First-principles data

ZrMoCS (space group P3m1), P3m1 ordered phase, 50% dissimilar pairs by PET-MAD-S 1.6 (machine-learned potential) => bulk modulus B 173 GPa
CsPbIClBr (space group Pmmm) by MACE-MPA-0 (machine-learned potential) => bulk modulus B 19 GPa
Hg5S4Se (space group Cm) by Stillinger-Weber (force field) => bulk modulus B 65 GPa
InScO₃ (space group R3c) by MACE-MPA-0 (machine-learned potential) => bulk modulus B 162 GPa
Cd₃S₂Se (space group P3m1) by PET-OMat-S (machine-learned potential) => bulk modulus B 50 GPa
YAl₂N₃ (space group P3̄m1) by GGA-PBE => bulk modulus B 201 GPa
TiCo4Al (space group F-43m) by EAM (force field) => bulk modulus B 137 GPa
GaSb (gallium antimonide) by LDA => bulk modulus B 56 GPa; vs experiment: bulk modulus = 57 GPa
HfSn₃Se₈ (space group R3̄m) by MACE-MPA-0 (machine-learned potential) => bulk modulus B 28 GPa
Rb₂BrI (space group P4/mmm) by GGA-PBE => bulk modulus B 12 GPa
PbMg5S3Se3 (space group Cm) by PET-MAD-S 1.6+D3(BJ) (machine-learned potential) => bulk modulus B 48 GPa
InAl₅P₆ (space group Cm) by PET-OMat-S (machine-learned potential) => bulk modulus B 78 GPa
Zn₃H₄O₅ (space group P3̄m1) by MACE-MPA-0+D3(BJ) (machine-learned potential) => bulk modulus B 67 GPa
Hg₄Zn₂Se₃Te₃ (space group Pm) by Stillinger-Weber (force field) => bulk modulus B 51 GPa
fluoroperovskite cesium calcium fluoride by PET-OMat-S (machine-learned potential) => bulk modulus B 47 GPa; vs experiment: bulk modulus = 50.9 GPa (from measured elastic constants)
TaP (space group P-6m2), on the lattice of MoP by GGA-PBEsol => bulk modulus B 312 GPa; vs experiment: unstrained TaP (I41md): bulk modulus = 225 GPa (synchrotron XRD in a diamond anvil cell)
SrSnS₂ (space group P2₁/c) by SevenNet-0 (machine-learned potential) => bulk modulus B 29 GPa
HgZnS2 (space group P3m1) by PET-OMat-S (machine-learned potential) => bulk modulus B 57 GPa
CdS (cadmium sulfide) (space group P6₃mc), lattice fixed to that of CdSe by BLYP => bulk modulus B 23 GPa; vs experiment: unstrained CdS (hexagonal, P63mc): bulk modulus = 59 GPa (polycrystal, 293 K)
wurtzite cadmium oxide by GGA-PBEsol => bulk modulus B 103 GPa; vs experiment: CdO (Fm-3m): bulk modulus = 140 GPa
SnCuO₂ (space group P4mm) by PBE+D3(BJ) => bulk modulus B 38 GPa
Al (aluminum) by vdW-DF-cx => bulk modulus B 80 GPa; vs experiment: bulk modulus = 72.2 GPa (300 K)
ZrTa₂TiSi₄ (space group Pmmm) by PET-OMat-S (machine-learned potential) => bulk modulus B 152 GPa
CuNi3Ag2Sn2 (space group Pmm2) by SevenNet-l3i5 (machine-learned potential) => bulk modulus B 122 GPa